Calculated properties

SnCuO₂ (space group P4mm, No. 99) was studied in rev-vdW-DF2, where its bulk modulus B equals 35 GPa. TaC₂ (space group P6/mmm, No. 191) (at the lattice parameters of TaB₂) was studied in GGA-PBE, where its product of resistivity and electron mean free path in the ab plane equals 4.245 10⁻¹⁶ Ω m² and its ρλ product along [001] equals 4.870 10⁻¹⁶ Ω m². Within PET-OMat-S (machine-learned potential), V₄S₃Se₂Te₃ (space group P3m1, No. 156) (remark: doubtful: it includes the strain energy of another functional's geometry) is found to have a ΔH_f of -0.56 eV atom⁻¹. Within r²SCAN+D3(BJ), P₂O₃ (space group Fd3̄m, No. 227) is found to have a VRH Poisson's ratio of 0.248, a polycrystalline P-wave velocity of 2.745 km/s, a transverse elastic wave velocity in the polycrystal of 1.590 km/s and a θ_D from the mean sound velocity of 206.6 K. Within rev-vdW-DF2, Pb5C4Ge (space group P3m1) is found to have a density of 8.994 g/cc, a mean nearest-neighbour distance of 2.359 Å, a unit cell dimension a of 3.855 Å, a cell length c of 16.59 Å and a mean radius of the first coordination shell around the lead site of 2.339 Å. Within HSEsol, InGa₄N₅ (space group R3̄m, No. 166) is found to have a theoretical energy gap of 1.63 eV. Experimentally, InGa4N5 (alloy, P63mc) has a band gap of 2.66 eV (film, 45 nm, band-edge photoluminescence peak). InAlP2 (space group P-4m2) (+0.5% uniaxial strain along [001]) was studied in SevenNet-0 (machine-learned potential), where its mean atomic volume equals 23.5 A^3/atom. Within PET-OMat-S (machine-learned potential), LiMg2 (space group P-6m2) is found to have a shear modulus (VRH average) of 15.75 GPa, a Young's modulus (Voigt–Reuss–Hill average) of 39.53 GPa and an energy difference ΔE with respect to the P3̄m1 phase of -11.08 meV atom⁻¹. stishovite (SiO₂) was studied in DFT-LDA, where its lowest zone-centre optic mode frequency (negative when imaginary) equals 216.4 cm⁻¹ and its one-third of the trace of the high-frequency dielectric tensor equals 3.421. In the lab, SiO2 (phase not stated) shows an electronic permittivity of 2.3 (square of refractive index). WNbC₂ (space group Pmm2, No. 25) was studied in GGA-PBEsol, where its electronic density of states near the Fermi level (within about 0.2 eV) equals 0.619 states/eV per atom and its average band velocity magnitude at E_F equals 3.643 10⁵ m/s. Within rVV10, BP (space group P6₃/mmc, No. 194) is found to have a shear modulus (VRH average) of 46.53 GPa, a Young's modulus (Voigt–Reuss–Hill average) of 114.2 GPa, a second-order elastic constant C11 of 393.5 GPa, a second-order elastic constant C12 of 103.2 GPa, a second-order elastic constant C13 of -0.68 GPa and a second-order elastic constant C33 of 29.45 GPa. When BP (F-43m) is measured, the shear modulus is 136 GPa and the Young's modulus is 324 GPa. Within RPBE, Co2RuSi (space group Fm-3m) (on the lattice of Co2FeSi) is found to have a net magnetization of 0.93 μB per atom.